compound & symmetry & case & method & result & experiment \\
\hline
InRu$_{4}$Lu$_{5}$ & P4/mmm, tetragonal & on the lattice of Sc5Ru4In & HSEsol+SOC & calculated energy band gap 0.00 eV & - \\
CaGeTe$_{2}$ & P4/mmm, tetragonal & - & PET-MAD-S 1.6 (machine-learned potential) & formation energy from the elements -0.94 eV per atom & - \\
Ti$_{3}$V$_{2}$Si$_{4}$ & P2$_{1}$/c, monoclinic & - & PBEsol & mean density of states in a window of roughly ±0.4 eV centred on E$_{F}$ 0.520 states/eV per atom & - \\
NiCo$_{2}$Fe$_{4}$Mn & I4/mmm, tetragonal & - & HSE06 & mean density of states in a window of roughly ±0.2 eV centred on E$_{F}$ 0.327 states/eV per atom; spin polarization near the Fermi level -30.63 %; highest spin magnetic moment among all atomic sites 3.288 Bohr magnetons & - \\
Co$_{8}$AgNiPt$_{2}$ & P2/m, monoclinic & +2% uniaxial strain along [010] & PET-OMat-S (machine-learned potential) & E(ε) − E(0) 1.766 meV/atom; uniaxial stress (tension positive) 2.324 GPa & - \\
NiPtCo$_{3}$Ru$_{5}$ & P4mm, tetragonal & on the lattice of Fe5Co3PtNi & LDA (VWN) & magnetic moment per atom 0.30 Bohr magnetons per atom & - \\
TlLaS$_{2}$ & R$\bar{3}$m, rhombohedral & - & MACE-MPA-0 (machine-learned potential) & mean atomic volume 29.9 Å^3/atom & - \\
C6H7NO3 & P21/m & at 1.5 GPa & r2SCAN+rVV10 & mean atomic volume 8.2 Å^3/atom & C6H7NO3 (P21/m) at ambient pressure: volume 9.54 Å³/atom (200 K, diffraction) \\